Computed values

Q: What does r2SCAN give for the (101) face of orthorhombic ScBi<sub>8</sub>Lu<sub>7</sub>O<sub>32</sub> in I222 (remark: may be polar)?
A: The E<sub>surf</sub> is 1.1 J/m^2.

Task: estimate the r2SCAN result for the (10-11) face of rhombohedral Rh<sub>3</sub>Ca<sub>2</sub>Si in R-3m.
Answer: work function φ 2.6 eV

Task: estimate the r2SCAN result for HfTeO5 in P21/c.
Answer: calculated band-gap energy 3.0 eV

Q: What does r2SCAN give for the (001) surface of Sc3Ge2 in P4/mbm (remark: on the Sc side of (001), next to Sc)?
A: The ΔE‡_diss(NH<sub>3</sub>*, r²SCAN) is 0.53 eV, the DFT-r2SCAN transition-state energy for bond cleavage in NH<sub>3</sub> is -0.489 eV and the adsorption energy ΔE<sub>ads</sub> of NH<sub>3</sub> dissociated into neighboring fragments, calculated with r2SCAN is -2.98 eV.

Q: What does HSE06 give for monoclinic MgNa<sub>4</sub>Si<sub>2</sub>Se<sub>6</sub> in C2?
A: The calculated band-gap energy is 3.8 eV.
In the lab, it shows a band gap of 2.85 eV (monoclinic).

Task: estimate the r2SCAN result for Ti3O4F in C2/m.
Answer: largest local moment 0.89 μB, saturation magnetic polarisation J<sub>s</sub> 0.00 T and energy of the lowest non-ferromagnetic order relative to the ferromagnetic state -43 meV per magnetic atom

Q: What does r²SCAN+rVV10 give for Heusler InHfPd<sub>2</sub>?
A: The atomic volume is 17 Å³/atom.

Q: What does HSE06 give for monoclinic V<sub>3</sub>LaBa<sub>3</sub>O<sub>12</sub> in Cm?
A: The calculated band-gap energy is 5.0 eV.

Q: What does r²SCAN+rVV10 give for HfTeS in P3m1?
A: The atomic volume is 27 Å³/atom.

Q: What does r²SCAN+U give for Ni6O7 in P-1?
A: The ρ<sub>calc</sub> is 6.22 g/cm^3 and the E<sub>hull</sub> (compound itself excluded from the hull) is 56 meV atom⁻¹.

Q: What does r2SCAN give for tetragonal Pd<sub>5</sub>Li<sub>2</sub>Te in I4/mmm (face: (0 0 1))?
A: The minimum surface energy among terminations of the (001) plane is 0.58 J/m^2.

Q: What does HSE06 give for orthorhombic WZn<sub>3</sub>N<sub>4</sub> in Pmn2<sub>1</sub>?
A: The calculated smallest direct band-gap energy E<sub>g</sub>,dir is 4.04 eV, the calculated E<sub>g</sub>^SOC is 3.83 eV, the ρ<sub>calc</sub> is 7.36 g/cm^3 and the E<sub>hull</sub> (compound itself excluded from the hull) is -126 meV atom⁻¹.
When WZn3N4 (Pmn21) is measured, the band gap is 4.0 eV (powder, diffuse reflectance).